Computed values

r2SCAN+rVV10 gives tetragonal XeF₂ (space group I4/mmm, no. 139) a rigidity modulus of 11 GPa and a Young's modulus (Y) of 26 GPa.
HSE predicts that (SF3)(BF4) (space group R3) has a calculated minimum direct energy gap of 7.58 eV.
r2SCAN+rVV10 predicts that rhombohedral Zr₇I₆Br₈ (space group R3, no. 146) (temperature: 300) has a lattice thermal conductivity along the c axis at 300 K (BTE, r2SCAN) of 1.13 W/(m·K).
r²SCAN gives Li3NiS8 (space group R-3) a cell volume per atom of 16.7 Å³ per atom.
HSE gives CuGaSi2As4 (space group I-4) a calculated bandgap of 1.11 eV.
r2SCAN+U gives rhombohedral Cu₄Ti₃O₈ (space group R32, no. 155) a magnetization M of 0.00 μ_B/atom.
HSE gives zincblende MgTe a calculated minimum direct energy gap of 3.33 eV and a calculated Eg (with SOC) of 3.04 eV. When it is measured, the band gap is 3.4 eV (zincblende, direct, low temperature) and the band gap is 3.6 eV.
r²SCAN gives calcite-type ScBO3 (space group R-3c) (temperature: 300) a r2SCAN-BTE phonon thermal conductivity at 300 K, maximised over all directions of 18.35 W/(m·K), an isotopically pure average lattice thermal conductivity at 300 K (r2SCAN, BTE) of 18.14 W/(m·K), a four-phonon contribution to the total scattering rate of heat-carrying phonons at 300 K (BTE, r2SCAN) of 4.6 %, a cutoff MFP giving half of the total lattice thermal conductivity at 300 K by the BTE with the r2SCAN meta-GGA of 32.6 nm, a κL along a at 300 K (BTE, r2SCAN) of 18.35 W/(m·K) and a phonon thermal conductivity along b at 300 K from r²SCAN Boltzmann transport calculations of 18.35 W/(m·K). When ScBO3 (R-3c) is measured, the thermal conductivity is 23 W/(m K) (along c, 300 K, absolute steady-state longitudinal heat flow).
G0W0 with the Bethe-Salpeter equation (from r2SCAN) gives Tl2Ta4O11 (space group C2/c) a calculated optical bandgap at the G0W0/BSE level of 3.56 eV, an energy of the lowest-lying direct excitonic state at the G₀W₀+BSE level of 3.62 eV and a calculated excitonic binding energy entering the optical bandgap of 0.23 eV.
r2SCAN+rVV10 gives tetragonal Ba₄PtSb₂(100) surface (space group I4̄2d, no. 122) (remark: may be polar) a surface energy σ of 0.74 J/m2.
GGA-PBEsol gives orthorhombic NbMo₂C₂ (space group Cmcm, no. 63) a cell volume per atom of 11.5 Å³ per atom.
r2SCAN+U predicts that Fe3O2F4 (space group P42/mnm) has a largest atom-resolved magnetic moment of 3.93 μ_B, a Js of 0.00 T and an energy of the lowest non-ferromagnetic order relative to the ferromagnetic state of -133 meV per magnetic atom.
r²SCAN predicts that tetragonal Hf₃Si (space group P4₂/n, no. 86) has a formation energy from the elements of -0.55 eV per atom.
r²SCAN predicts that VW3 (space group Pm-3n) has a cell volume per atom of 15.4 Å³ per atom.
r2SCAN+rVV10 predicts that Cs2ZnSnTe4 (space group I-42m) has a magnetization M of 0.00 μ_B/atom.
r2SCAN+rVV10 predicts that tetragonal Li₂MgSnTe₄ (space group I4̄, no. 82) has a rigidity modulus of 10 GPa and a Young's modulus (Y) of 28 GPa.